Compound & Symmetry & System & Method & Remark & Result & experiment \\
\hline
MoCoP$_{2}$ (10-12) surface & P6$_{3}$/mmc, no. 194 & without spin polarization & r2SCAN meta-GGA & - & surface energy 2.00 J/m² & - \\
Ba$_{3}$Au$_{2}$ (10-10) surface & R-3, no. 148 & - & r2SCAN meta-GGA & - & work function 2.46 eV & - \\
Ce$_{3}$FeC$_{3}$ & P6$_{3}$/m, no. 176 & - & r2SCAN meta-GGA & the magnetic order is undecided & magnetic moment 0.60 μB per atom & - \\
Sr$_{4}$SnO$_{6}$ & Cmce, no. 64 & - & HSE06 hybrid DFT & - & theoretical least direct gap 4.73 eV; theoretical band gap with spin-orbit coupling 4.72 eV & - \\
Ca3AuSn3 & Imm2 & (101) surface & r2SCAN meta-GGA & - & surface energy 0.76 J/m² & - \\
ZrZn2Ge & P4/mmm & - & r2SCAN meta-GGA & - & formation energy -0.41 eV per atom & - \\
As4Te4 & P21/c & - & r2SCAN+rVV10 & - & formation energy 0.05 eV per atom & - \\
Tm$_{3}$Pd$_{2}$Hg$_{3}$ & P-62m, no. 189 & - & r2SCAN meta-GGA & - & shear modulus 30 GPa; Young's modulus 81 GPa & - \\
AgCd$_{2}$GaS$_{4}$ & I-42m, no. 121 & - & an optimally tuned hybrid with spin-orbit coupling & - & theoretical band gap 2.56 eV & AgCd2GaS4 (Pmn21): band gap 2.28 eV (single crystal, 297 K, optical absorption edge) \\
Ti$_{3}$GeO$_{8}$ & C222, no. 21 & - & r2SCAN meta-GGA & - & theoretical least direct gap 2.79 eV & - \\
Au2GeO3 & P212121 & - & evGW0 from r2SCAN & - & least direct gap by evGW0 1.73 eV & - \\
In$_{2}$Sn$_{3}$S$_{7}$ & P2$_{1}$/m, no. 11 & - & r2SCAN meta-GGA & - & volume 23.2 Å³ per atom & - \\